Computed values

formula  space group  case  method  remark  result  expt.
Ti₄AuAg  Cmmm, orthorhombic  -  EAM (force field)  doubtful: it relaxed to a cell whose proportions differ from the given one's by over 8%  bulk modulus 104 GPa  -
SrSn₂Te₃  P3̄m1, trigonal  -  PET-OMAD-S (machine-learned potential)  -  elastic constant C44 39.94 GPa; Poisson's ratio (Hill average) 0.260; longitudinal speed of sound in a polycrystal 3.402 km/s; transverse speed of sound in a polycrystal 1.937 km/s; elastic Debye temperature 199.5 K  -
LaNiZnGe₂  I4̄m2, tetragonal  on the lattice of LaPdZnGe2  DFT-r2SCAN  -  theoretical band gap 0.00 eV  -
SrSi₂  P6₃mc, hexagonal  -  DFT-HSE06  doubtful: it includes the strain energy of another functional's geometry  energy of formation -0.35 eV/atom  SrSi2 (I41/amd): formation enthalpy = -120.9 kJ/mol (298 K, Knudsen effusion mass spectrometry and weight loss)
Au₃Cu  I4/mmm, tetragonal  +1.2% biaxial strain in the (100) plane  DFT-r2SCAN  -  lattice constant c 8.164 Å; density 16.80 g/cm³; mean distance to the nearest neighbour 2.807 Å; shortest distance from Au to its first shell of neighbours 2.804 Å; longest distance from Au to its first shell of neighbours 2.898 Å; strain normal to the (100) plane -2.240 %  -
InGaAlN₃  P3m1, trigonal  -  N12  doubtful  hole mass (harmonic mean over directions) 0.471 m_e  -
In₇As₂Bi₅  R3m, rhombohedral  -  DFT (LDA)  -  density of states within about 0.4 eV of the Fermi level 0.141 states/eV per atom  -
Fe3CoS4  I-42m  -  PBEsol+DMFT  -  largest lasting moment of a d shell in the paramagnet 0.197 μB; largest instantaneous moment of a d shell 1.805 μB; mass enhancement of the quasiparticles 1.360  -